Calculated properties

WC run on LaLuO₃ (P3m1) finished: theoretical band gap = 4.11 eV; vs lab value: LaLuO3 (Pnma): optical gap = 5.6 eV (at an unstated temperature, on a single crystal)
PET-OMat-S (machine-learned potential) run on ScTlSeS (P2₁/m), superlattice with 2/2 periodicity finished: volume = 25.1 Å³ per atom
PBE+D3(BJ) run on 1T-SnSe2 (P-3m1) finished: volume = 25.6 Å³ per atom; vs lab value: volume = 25.74 Å³/atom (diffraction)
PBE run on PdNiSeTe (P3m1) finished: volume = 18.8 Å³ per atom
HSE06 run on WSSe, nanosheet, parallel bilayer, S-on-W stacking (remark: doubtful) finished: electron affinity = 3.13 eV
B3LYP run on BaSrCuO2Br (R3m), 1 + 1 superlattice finished: theoretical band gap = 4.47 eV
LDA run on zinc-blende AlAs (F-43m) finished: Vickers hardness (empirical estimate) = 6.171 GPa, longitudinal speed of sound in a polycrystal = 5.858 km/s, transverse speed of sound in a polycrystal = 3.307 km/s, elastic Debye temperature = 387.1 K; vs lab value: Knoop hardness = 5 GPa, longitudinal speed of sound = 5.7 km/s (approximate, derived from GaAs/AlAs superlattice line frequencies with elastic model, along growth axis, Raman folded acoustic phonons), Debye temperature = 417 K (sphalerite)
rev-vdW-DF2 run on WTe₂, nanosheet finished: theoretical band gap = 1.12 eV
PET-MAD-S 1.6+D3(BJ) (machine-learned potential) run on CuI, nanosheet, bilayer, one layer rotated by 180°, I directly above I finished: binding energy of the two layers = 0.204 J/m²
rev-vdW-DF2 run on MoTe₂, nanosheet, bilayer, 180° twist, Te above a hollow site finished: electron affinity = 4.02 eV
LDA run on K4Cl2IBr (P2/m), 3 + 3 superlattice finished: density = 2.821 g/cm³, mean distance to the nearest neighbour = 3.092 Å, lattice constant a = 7.757 Å, lattice constant b = 13.44 Å, lattice constant c = 7.794 Å, β of the conventional cell = 109.4 °
WC run on TiPd₂NiSi₄ (Pm) (remark: doubtful: it includes the strain energy of another functional's geometry) finished: formation energy = -0.49 eV per atom